Ag3AsS4 in Pmn21, P_S / the study of a defect (r2SCAN, along one configuration coordinate) / Huang-Rhys factor of the defect: 7.8 / width of the acceptor-related luminescence band at room temperature: 0.28 eV
LiZnBeAlS4 in I-4 / r²SCAN / splitting between the lowest and next conduction bands at the conduction band minimum: 0.33 eV / closest approach in energy of the top valence band to the next lower band around the VBM: 0.00 eV / lowest hole effective mass in any crystal direction: 1.04 m₀ / highest hole effective mass in any crystal direction: 1.08 m₀ / absolute VBM offset between spin channels: 0.00 eV / VB1–VB2 splitting at the VBM: 0.07 eV
GaI3V in Cmcm / r2SCAN+rVV10 / splitting between the lowest and next conduction bands at the conduction band minimum: 0.40 eV / closest approach in energy of the top valence band to the next lower band around the VBM: 0.00 eV / lowest hole effective mass in any crystal direction: 1.57 m₀ / highest hole effective mass in any crystal direction: 3.09 m₀ / absolute VBM offset between spin channels: 0.93 eV / VB1–VB2 splitting at the VBM: 0.26 eV
Cd2HgTe3 in Cc / HSE / calculated direct gap Eg^dir: 1.01 eV
ordered Hf0.5Zr0.5O2 in P21 / HSE / calculated direct gap Eg^dir: 5.85 eV
Bi3InS6 in R3m / HSE06+D3 / calculated Eg: 1.27 eV
BaGeSc in P4/nmm / r²SCAN / highest magnetic moment on any atom: 0.33 Bohr magnetons / μ0M: 0.11 T / absolute spin polarisation at the Fermi level: 24 % / energy advantage of parallel spin alignment over the best alternative arrangement: 20 meV per magnetic atom
α-GeSe in Pnma / HSE06+D3 / volume per atom: 23.2 Å³ per atom [experiment: volume = 22.91 Å³/atom (diffraction)]
NaRh4Si3 in P4/mmm / r²SCAN / bulk modulus B0: 140 GPa
NaLiMgSnSe4 in I-4 / r2SCAN+rVV10 / ρ: 3.77 g cm⁻³ / energy above the lowest-energy combination of other phases: 22 meV atom⁻¹ / cohesive energy: 3.42 eV atom⁻¹
KBa2Bi5O12 in P1 / HSE / calculated direct gap Eg^dir: 1.86 eV
GePtS in Pca21 / HSE / calculated direct gap Eg^dir: 1.96 eV / calculated electronic band gap Eg with SOC included: 1.40 eV
Ba2SrAs2 in P21/c, (100) surface / r²SCAN / surface energy γ: 0.41 J/m²
CaTbGaTe4 in Pnma, (011) surface / r2SCAN+rVV10 / surface energy γ: 0.52 J/m²
Al3F11 in I41/amd / r²SCAN / ρ: 2.85 g cm⁻³ / energy above the lowest-energy combination of other phases: 15 meV atom⁻¹ / cohesive energy: 4.75 eV atom⁻¹
Li3N12Ti8 in Cmmm / r²SCAN / rigidity modulus: 137 GPa / tensile modulus: 339 GPa
delafossite YCuO2 in R-3m / HSE / calculated Eg: 3.93 eV [experiment: YCuO2 (phase not stated): optical gap = 3.5 eV]
As15Au8Ge(100) in P1, slab: large / BEEF-vdW, on RPBE's structures / COOH adsorption energy (BEEF-vdW): 0.12 eV / HCOO adsorption energy (BEEF-vdW): -0.34 eV / BEEF-vdW adsorption energy difference (COOH minus HCOO): 0.46 eV
Al2H2Ni9O24Zn11 in C2/m / r2SCAN+U / volume per atom: 9.3 Å³ per atom
Mn3N in P6322 / r²SCAN / formation enthalpy: -0.34 eV atom⁻¹ [experiment: Mn3N (phase not stated): formation enthalpy = -31.2 kcal/mol (298 K)]
MgBe3S4 in P63mc / HSE / calculated direct gap Eg^dir: 5.09 eV / ρ: 2.29 g cm⁻³ / energy above the lowest-energy combination of other phases: 71 meV atom⁻¹
ordered Mg0.9375Zn0.0625S in I-43m / r²SCAN / ρ: 2.18 g cm⁻³ / energy above the lowest-energy combination of other phases: 32 meV atom⁻¹ / cohesive energy: 3.93 eV atom⁻¹
OS4Zn5 in Cmc21 / HSE / calculated Eg: 2.70 eV
Fe6Ga5 in C2/m, (111) surface / r²SCAN / surface energy γ: 1.64 J/m²
Ag13O37Sb12 in R3 / r²SCAN / ρ: 6.86 g cm⁻³ / energy above the lowest-energy combination of other phases: 41 meV atom⁻¹ / cohesive energy: 3.87 eV atom⁻¹ / density of states at the Fermi energy: 0.17 per eV per atom
AlFe2Si in Fm-3m / r²SCAN / ρ: 6.48 g cm⁻³ / cohesive energy: 4.64 eV atom⁻¹ / density of states at the Fermi energy: 0.632 per eV per atom
Ag15Al16BiS24Te8 in P1, spin polarisation off / r2SCANh / calculated Eg: 1.56 eV
AgInMg in F-43m / r²SCAN / bulk modulus B0: 59 GPa
CaYAl in P63/mmc / r²SCAN / volume per atom: 27.5 Å³ per atom
F24OsP8Pt(11-23) in R3m / r2SCAN+rVV10 / surface energy γ: 0.11 J/m²
ClP2Zn in P21/c / r²SCAN / formation enthalpy: -0.56 eV atom⁻¹
CoFeLi4N2 in P-3m1 / r²SCAN / calculated Eg: 0.00 eV